Computed values

formula  symmetry  system  functional  remark  result  lab value
In3Ag2Co2Sb3  P3m1  -1.2% uniaxial strain along [1-100]  MS-PBEl  -  average DOS within approximately ±0.2 eV of the Fermi level 0.503 states/eV per atom  -
Rh3Al3Si  R-3m  -  PET-OMat-S (machine-learned potential)  -  frequency of the lowest Γ-point optical mode (negative values denote imaginary frequencies) 53.24 1/cm  -
Ti5Co2  C2/c  -  HSEsol  -  calculated VBM–CBM gap 0.0 eV  -
Sr2AuAsO6  C2/m  -  hybrid DFT (HSE06)  -  calculated E_g^dir 3.265 eV; reciprocal of the direction-averaged inverse hole effective mass 2.967 mₑ  -
Mg3Y2CuAu  P1  -  DFT (PBEsol)  -  volume 23 Å3/atom  -
AgAlIBr3  P1  -  DFT (PBEsol)  -  enthalpy of formation -0.9 eV/atom  -
ordered CuGa0.5Al0.5O2  P-3m1  -  revTPSS  -  effective mass of electrons 0.52 mₑ  -
ordered Mo0.5W0.5N  P-6m2  at 10 GPa  DFT (r2SCAN)  -  volume 10 Å3/atom  -
BeCd4S5  I-4  +2.25% biaxial strain in the (001) plane  BLYP  -  calculated VBM–CBM gap 1.4 eV  -
Sr5La  P4/mmm  -  WC  -  frequency of the lowest Γ-point optical mode (negative values denote imaginary frequencies) 40.12 1/cm  -
L12 TiCo3  Pm-3m  -  DFT (LDA)  -  average DOS within approximately ±0.2 eV of the Fermi level 1.411 states/eV per atom; ⟨v_F⟩ 2.326 10⁵ m/s; spin polarization ratio near the Fermi energy -15.62 %; max. atomic spin moment m_s 0.174 μ_B  -
AgGa2S3Br  Cm  -  PET-MAD-S 1.6 (machine-learned potential)  -  enthalpy of formation -0.8 eV/atom  -
La3CuSnSe7  P63  -1% biaxial strain in the (0001) plane  PBEsol0  -  calculated VBM–CBM gap 2.9 eV  -
ordered SnPbS0.5Se1.5  P3m1  -  SOGGA11  -  volume 35 Å3/atom  -
C16H12N2O8PtS4  P-1  at 8 GPa  r2SCAN+rVV10  -  volume 9 Å3/atom  C16H12N2O8PtS4 (P-1) at ambient pressure: volume = 11.49 Å³/atom (173 K, diffraction)
Ca2RuCuO6  R3  -  DFT (r2SCAN)  doubtful  max. atomic spin moment m_s 1.622 μ_B  -